Simulation summary

DFT (LDA) predicts that ZnK4AsP (R3m) has a mean atomic volume of 32.6 Å3/atom.
DFT (r2SCAN) predicts that Cu2SiSe3 (Cc) has a mean atomic volume of 20.7 Å3/atom.
DFT (PBEsol) predicts that Mo3Pt5 (Pmm2) (+3.6% uniaxial strain along [100]) has a mean atomic volume of 15.2 Å3/atom.
rev-vdW-DF2 predicts that GeIn4STe6 (P-3m1) has a mean atomic volume of 29.3 Å3/atom.
r2SCAN+D3(BJ) gives PtTi3S8 (R-3m) (under 1.5 GPa) a mean atomic volume of 18.8 Å3/atom.
PET-OMat-S (machine-learned potential) gives FeCo2Pt4Ni (P2/m) (+1% biaxial strain in the (100) plane) a mean atomic volume of 13.6 Å3/atom.
PET-OMat-S (machine-learned potential) predicts that Al2CuPt (Cmme) has a mean atomic volume of 14.0 Å3/atom.
PET-OMAD-S (machine-learned potential) gives AuLaCa2Se4 (Cmmm) a mean atomic volume of 25.4 Å3/atom.
r2SCAN+rVV10 predicts that CS2 (Pnma) has a mean atomic volume of 25.5 Å3/atom.
rev-vdW-DF2 gives NaNCO (Pm) a mean atomic volume of 14.5 Å3/atom.
hybrid DFT (HSE06) predicts that LiNbO3-type MgTiO3 (R3c) (+1% biaxial strain in the (0001) plane) has a mean atomic volume of 10.3 Å3/atom. Experimentally, unstrained MgTiO3 (R-3) has a volume of 10.25 Å³/atom (diffraction).
DFT (PBEsol) predicts that Zr6CuAuAl4 (I4/mmm) has a mean atomic volume of 18.4 Å3/atom.
DFT (PBEsol) gives PtCo4W (F-43m) a mean atomic volume of 11.6 Å3/atom.
DFT (r2SCAN) predicts that Sn4Pb4S2Te5Se (P2/m) has a mean atomic volume of 30.8 Å3/atom.
PET-MAD-S 1.6 (machine-learned potential) gives LuGe (Cmcm) a mean atomic volume of 20.8 Å3/atom.
PET-OMAD-S+D3(BJ) (machine-learned potential) gives BiSbS4 (P1) a mean atomic volume of 21.4 Å3/atom.